Pd3Sb (Pmma, no. 51) by DFT-r2SCAN -> volume 16.2 Å³/atom
hcp lutetium, (20-23) face by r2SCAN+rVV10 -> surface energy 1.39 J/m2
LiDy2Ir2 (Immm, no. 71), (011) face by DFT-r2SCAN -> work function 3.36 eV
Lu2MgNi9 (R3m, no. 160), (01-18) face by DFT-r2SCAN -> surface energy 2.05 J/m2
rock salt niobium carbide, (100) face by r2SCAN+rVV10 -> work function 3.73 eV; vs experimental value: NbC (Fm-3m): work function = 3.8 eV
YIr2Si (P63/mmc, no. 194) by r2SCAN+rVV10 -> density 12.57 g/cm³, energy above competing phases 43 meV/atom, cohesive energy 7.13 eV/atom, states at Fermi level 0.40 per eV per atom
FeTiTaO6 (P42nm, no. 102) by DFT-HSE06 -> net moment 0.00 μB/atom
WMnPt6 (P4/mmm, no. 123), neutral missing Pt atom by DFT-r2SCAN -> change of the net moment by a vacancy 0.13 μB
orthorhombic Y2TiO5 (Pnma, no. 62) by DFT-PBEsol -> bulk modulus 145 GPa
Bi3InSe6 (R3m, no. 160) by HSE06+D3 -> calculated band gap 0.77 eV; vs experimental value: Bi1.5In0.5Se3 (alloy, R-3m): band gap = 0.6 eV (film, optical)
La2SbN (P4/nmm, no. 129) by r2SCAN+rVV10 -> volume 26.8 Å³/atom
Al2SiS (I-42d, no. 122), (102) face by DFT-r2SCAN -> surface energy 0.88 J/m2
bismuth metasilicate (Cmcm, no. 63) by DFT-r2SCAN -> energy of formation -1.98 eV/atom
TiTa4S10 (C2/m, no. 12) by DFT-r2SCAN -> density 5.93 g/cm³, energy above competing phases 12 meV/atom, cohesive energy 5.65 eV/atom, states at Fermi level 0.43 per eV per atom
Sr16Sc15InO40 (Cm) by DFT-HSE06 -> calculated least direct gap 5.37 eV, calculated band gap with spin-orbit coupling 5.35 eV
HfAg (P4/nmm) by DFT-r2SCAN -> energy of formation -0.11 eV/atom
KY(SeO4)2 (I-4, no. 82) by DFT-HSE06 -> calculated band gap 5.73 eV
Sm3GaO6 (Cmc21, no. 36), (131) face by DFT-r2SCAN -> surface energy 1.33 J/m2
Li8Mg48Sc7GaO64 (I4/mmm, no. 139) by DFT-r2SCAN -> density 3.66 g/cm³, energy above competing phases 25 meV/atom, cohesive energy 5.39 eV/atom
Fe3Al (P63/mmc) by DFT-r2SCAN -> largest atomic moment 2.60 μB, magnetisation 1.74 T, size of the spin polarisation at Fermi level 23 %, lead of parallel spins over the best other order 55 meV per magnetic atom; vs experimental value: Fe3Al (D03, Fm-3m): ordered moment = 1.46 μB (for Fe, 298 K, A site, neutron diffraction); Fe3Al (Fm-3m): saturation magnetisation = 1.4 T
Th5PSe4 (C2/m, no. 12), (001) face by DFT-r2SCAN -> surface energy 0.95 J/m2
Ir2ZnSi (Fm-3m, no. 225), (110) face by DFT-r2SCAN -> work function 5.08 eV
NbSn (P213, no. 198) by DFT-r2SCAN (remark: −1.33 eV on another face) -> adsorption energy of N by r2SCAN -0.81 eV
thortveitite-type scandium pyrogermanate (C2/m, no. 12), (111) face by DFT-r2SCAN -> surface energy 1.13 J/m2
AgZnGaSe3 (C2221, no. 20) by r2SCAN+rVV10 -> energy of formation -0.61 eV/atom
Na2NiVF7 (Imma, no. 74) by DFT-HSE06 -> largest atomic moment 1.75 μB, magnetisation 0.00 T, lead of parallel spins over the best other order -10 meV per magnetic atom
Sr4(CN2)N2 (Pnma, no. 62) by DFT-HSE06 -> calculated band gap 2.14 eV
Tc3CoRu9 (Pm, no. 6), (201) face by DFT-r2SCAN -> surface energy 2.57 J/m2
MoRe2Se4 (P1, no. 1) by r2SCAN+rVV10 -> net moment 0.00 μB/atom
FeO (C2/c) by DFT-HSE06 -> largest atomic moment 3.39 μB, magnetisation 0.00 T, lead of parallel spins over the best other order -54 meV per magnetic atom; vs experimental value: FeO (Fm-3m): ordered moment = 4.03 μB (for Fe, for the composition Fe₀.₉₉O, at 8 K, by neutron diffraction, on a powder)
CsLa3O5 (Pnma) by DFT-r2SCAN -> net moment 0.00 μB/atom
NaMo3Te3 (P63/m) by r2SCAN+rVV10 -> shear modulus 23 GPa, Young's modulus 57 GPa